Simulation summary

crystal; symmetry; case; functional; remark; result; measured
Al1 As6 Ga5; No. 6; Si-on-Ga substitution (site 4 of 5), 1/10 substitution; DFT-LDA; -; "calculated largest energy gap near the Fermi level 0.255 eV; calculated HOMO-LUMO energy gap ΔEHL 0.000 eV"; -
Mo1 S2; -; isolated sheet; DFT (PBEsol); -; "calculated largest energy gap near the Fermi level 1.794 eV; calculated HOMO-LUMO energy gap ΔEHL 1.794 eV"; -
Ge3 Si1; No. 12; Sn-on-Si substitution, 1/12 substitution; PBE0@PBE; -; "calculated largest energy gap near the Fermi level 1.603 eV; calculated HOMO-LUMO energy gap ΔEHL 1.603 eV"; -
Br1 Cl1 K2; No. 166; Se-on-Cl substitution, 25% Se doping; revPBE; -; "calculated largest energy gap near the Fermi level 3.732 eV; calculated HOMO-LUMO energy gap ΔEHL 0.207 eV"; -
In5Al2P7; Cm; -; HSE06@PBE; -; "calculated largest energy gap near the Fermi level 1.873 eV; calculated HOMO-LUMO energy gap ΔEHL 1.873 eV"; -
CdZnS2; P3m1; As substituting for S (site 1 of 6), 5.56% As; hybrid DFT (HSE06); -; "calculated largest energy gap near the Fermi level 2.099 eV; calculated HOMO-LUMO energy gap ΔEHL 0.000 eV"; -
Mg2 O5 Zn3; No. 44; -; HSE06@PBE; -; "calculated largest energy gap near the Fermi level 3.216 eV; calculated HOMO-LUMO energy gap ΔEHL 3.216 eV"; Zn0.6Mg0.4O (alloy, wurtzite, P63mc): optical gap = 4.35 eV (film, 298 K, approximate, excitonic absorption edge, barrier layers, optical transmittance)
WMoS3Se; P3m1; neutral W-on-Mo antisite, 24-atom cell; PBE+D3(BJ); -; "calculated largest energy gap near the Fermi level 0.767 eV; calculated HOMO-LUMO energy gap ΔEHL 0.767 eV"; -
Sc3In3AlN7; Cm; -; DFT-LDA; -; "calculated largest energy gap near the Fermi level 1.246 eV; calculated HOMO-LUMO energy gap ΔEHL 1.246 eV"; -
ilmenite LiNbO3; -; Na-on-Li substitution, 1/8 substitution; DFT (PBEsol); -; "calculated largest energy gap near the Fermi level 3.927 eV; calculated HOMO-LUMO energy gap ΔEHL 3.927 eV"; undoped LiNbO3 (R3c): band gap = 4.0 eV (approximate value)
Ge1 Mg4 O8 Si1; No. 156; Sn-on-Mg substitution (site 2 of 2), 1/8 substitution; DFT (PBE); -; "calculated largest energy gap near the Fermi level 1.411 eV; calculated HOMO-LUMO energy gap ΔEHL 1.411 eV"; -
S1 Se1 Sn1; No. 74; -; DFT-LDA; -; "calculated largest energy gap near the Fermi level 0.297 eV; calculated HOMO-LUMO energy gap ΔEHL 0.297 eV"; S1 Se1 Sn1 (alloy, P-3m1): band gap = 1.59 eV (nanostructure, diffuse reflectance)
Al1 Ga6 In1 N8; No. 111; -; DFT (PBEsol); -; "calculated largest energy gap near the Fermi level 1.533 eV; calculated HOMO-LUMO energy gap ΔEHL 1.533 eV"; -
Ba1 Pb1 S1 Se1; No. 160; neutral Pb self-interstitial, 28 atoms/cell; HSE06@PBE; doubtful; calculated largest energy gap near the Fermi level 0.990 eV; -
andalusite (Al2SiO5); -; neutral vacancy on the O sublattice (site 1 of 4), 32 atoms/cell; DFT (PBE); -; "calculated largest energy gap near the Fermi level 4.053 eV; calculated HOMO-LUMO energy gap ΔEHL 4.053 eV"; undoped Al2SiO5 (andalusite, Pnnm): band gap = 9.2 eV (300 K, normal-incidence specular reflectance)
Ga3Al4P7; R3m; -; DFT (PBE); -; "calculated largest energy gap near the Fermi level 1.572 eV; calculated HOMO-LUMO energy gap ΔEHL 1.572 eV"; -